First-principles data

Task: estimate the PET-OMAD-S (machine-learned potential) result for a (001) slab of ordered Ge₀.₅Si₀.₅O₂ (#14) (d_slab = 4.7 Å).
Answer: surface energy per unit area 1.04 J/m^2

Q: What does revPBE give for the (001) surface of Hf2NbN3 (Immm) (14.2 Å film)?
A: The density of electronic states g(E) within roughly 0.2 eV on either side of the Fermi level is 0.429 states/eV per atom.

Task: estimate the MACE-MPA-0 (machine-learned potential) result for AgInNa₂H₄O₄ (#121) (remark: doubtful: it relaxed to a cell whose proportions differ from the given one's by over 8%).
Answer: cell volume per atom 13.5 Å³ per atom

Task: estimate the DFT-r2SCAN result for a (110) slab of NiFe₂Ru (#123) (d_slab = 4.2 Å).
Answer: density of electronic states g(E) within roughly 0.2 eV on either side of the Fermi level 0.785 states/eV per atom, spin polarization near the Fermi level -29.81 % and highest spin moment of any atom 3.257 μB

Q: What does r2SCAN+rVV10 give for SnZrN₂Cl₂ (#25)?
A: The cell volume per atom is 19.4 Å³ per atom.

Q: What does DFT (LDA) give for AlAg (#187)?
A: The unit cell dimension a is 2.895 Å and the unit-cell edge length c is 4.327 Å.

Task: estimate the EAM (force field) result for a (010) slab of Al₃Cu (#12) (d_slab = 7.0 Å).
Answer: surface energy per unit area 1.27 J/m^2

Task: estimate the DFT-PBE result for the (10-11) surface of Mn4Cu (R-3m) (8.5 Å film) (remark: doubtful).
Answer: density of electronic states g(E) within roughly 0.2 eV on either side of the Fermi level 1.245 states/eV per atom

Task: estimate the DFT-PBEsol result for a neutral Si-on-Ge antisite in Pt2GeSi (P4mm) (32-atom cell).
Answer: mean outward NN displacement Δr around the defect -0.055 Å and max. displacement of host atoms 0.061 Å

Q: What does DFT-PBEsol give for a (100) slab of FeW₂B₂ (#71) (d_slab = 11.1 Å) (remark: doubtful: it includes the strain energy of another functional's geometry)?
A: The surface energy per unit area is 4.61 J/m^2.

Task: estimate the DFT-r2SCAN result for LaB2O4Cl (P-1).
Answer: cell volume per atom 13.5 Å³ per atom
In experiments on it, the volume is 13.53 Å³/atom (diffraction).

Q: What does DFT-PBE give for a (010) slab of SnHfO₄ (#14) (d_slab = 7.2 Å)?
A: The ionisation energy is 7.54 eV.